First-principles data

Al2 O7 Si2 in P21/c
functional: MS0
remark: doubtful
harmonic average of the effective mass of holes over crystal directions: 3.208 m₀

Hf2 S2 Se4 Zr1 in C2/m, 2D sheet, 2 layers thick
functional: vdW-DF-C09
harmonic average of the effective mass of holes over crystal directions: 0.190 m₀

Hf4 Pt1 S10 in C2/m, 2D sheet, 2 layers thick
functional: vdW-DF-C09
harmonic average of the effective mass of holes over crystal directions: 0.446 m₀

Cl4 In2 Rb1 Tl1 in P2/m
functional: DFT-PBEsol
remark: doubtful
harmonic average of the effective mass of holes over crystal directions: 0.381 m₀

Br4 Cu2 Zn1 in P-42m
functional: BLYP
harmonic average of the effective mass of holes over crystal directions: 1.331 m₀
Hill shear modulus: 9.42 GPa
VRH Young's modulus: 25.08 GPa
stiffness matrix element C11: 31.87 GPa
stiffness matrix element C12: 19.05 GPa
stiffness matrix element C13: 22.45 GPa

K2 S1 Sr2 Te2 in Immm
functional: DFT-PBEsol
harmonic average of the effective mass of holes over crystal directions: 0.442 m₀
Hill shear modulus: 9.98 GPa
VRH Young's modulus: 26.19 GPa
highest phonon frequency at q = 0 for the cell used in the calculation: 267.8 1/cm
Poisson's ratio (Hill): 0.312
longitudinal acoustic velocity (polycrystalline average): 3.169 km s⁻¹

Na2 Se4 Ta1 V1 in P-6m2
functional: DFT-PBEsol
remark: doubtful: the gap is so narrow that the bands may be inverted
harmonic average of the effective mass of holes over crystal directions: 0.472 m₀

Pt1 Se6 Sn2 in P-31m
functional: rVV10
harmonic average of the effective mass of holes over crystal directions: 0.130 m₀
Hill shear modulus: 17.81 GPa
VRH Young's modulus: 45.83 GPa
stiffness matrix element C11: 107.9 GPa
stiffness matrix element C12: 28.64 GPa

I5 Na4 Rb1 in C2/m
functional: r2SCAN+D3(BJ)-ATM
harmonic average of the effective mass of holes over crystal directions: 0.957 m₀

LaAgMo2O8 in I-4
functional: DFT-r2SCAN
harmonic average of the effective mass of holes over crystal directions: 5.478 m₀

Cs2 Ge2 Pb1 Te4 in C2/m
functional: DFT-r2SCAN
remark: doubtful
harmonic average of the effective mass of holes over crystal directions: 0.664 m₀

Mg1 O3 V1 in Cmcm
functional: HSE12s
harmonic average of the effective mass of holes over crystal directions: 3.915 m₀
highest spin moment of any atom: 0.800 μ_B

Nb2 O5 in C2/m
functional: DFT-PBEsol
remark: doubtful: a label or description may not fit the structure that was computed
harmonic average of the effective mass of holes over crystal directions: 1.169 m₀
Hill shear modulus: 23.19 GPa
VRH Young's modulus: 61.85 GPa
observed: Nb2 O5 (P2/m): shear modulus = 58.5 GPa (polycrystal, 295 K, sonic resonance); Nb2 O5 (phase not stated): Young's modulus = 150 GPa (ceramic, 293 K, hot pressed, approximate)

Bi4 S2 Sb2 Se4 Te3 in P-1
functional: rev-vdW-DF2
harmonic average of the effective mass of holes over crystal directions: 0.281 m₀
energy of mixing ΔE_mix (reference states: Bi6Se4S2Te3 and Sb6Se4S2Te3, both in space group P-1): -1.398 meV per atom

Bi2 Cs2 Mg1 Sr1 in P-4m2
functional: DFT-r2SCAN
remark: doubtful
harmonic average of the effective mass of holes over crystal directions: 0.866 m₀

Pt2 S3 Se1 in C2/m, 2D sheet, 1L nanosheet
functional: r2SCAN+D3(BJ)
remark: doubtful
harmonic average of the effective mass of holes over crystal directions: 0.718 m₀

Ca4 Ge1 O8 Pb1 in Cmmm
functional: DFT-PBEsol
remark: doubtful: it relaxed to a cell whose proportions differ from the given one's by over 8%
harmonic average of the effective mass of holes over crystal directions: 1.386 m₀
energy of mixing ΔE_mix (reference states: Ca2GeO4 and Ca2PbO4, both in space group I4/mmm): 13.72 meV per atom

Ba1 Bi1 Ca2 Na3 Sb2 in Amm2
functional: DFT-PBEsol
harmonic average of the effective mass of holes over crystal directions: 0.252 m₀
energy of mixing ΔE_mix (reference states: Na3Ba3Sb2Bi and Na3Ca3Sb2Bi, both in space group P-62m): 4.503 meV per atom

Mo1 Se1 Te3 W1 in Pmn21
functional: MVS
harmonic average of the effective mass of holes over crystal directions: 1.239 m₀

N2 S1 Se2 Y4 in C2/m
functional: GLLB-SC
harmonic average of the effective mass of holes over crystal directions: 0.980 m₀

At2 Cd1 in R-3m, 2D sheet, 4 layers thick
functional: TASK
harmonic average of the effective mass of holes over crystal directions: 0.788 m₀

Bi1 Br6 Hg1 Rb1 in P312
functional: DFT-PBEsol
remark: doubtful
harmonic average of the effective mass of holes over crystal directions: 2.869 m₀

Pb1 Te2 Zn1 in P3m1, 2D sheet, 2 layers thick
functional: DFT-PBEsol
harmonic average of the effective mass of holes over crystal directions: 0.791 m₀

Cl3 Li1 Zn1 in Cmc21
functional: r2SCAN+D3(BJ)
harmonic average of the effective mass of holes over crystal directions: 1.348 m₀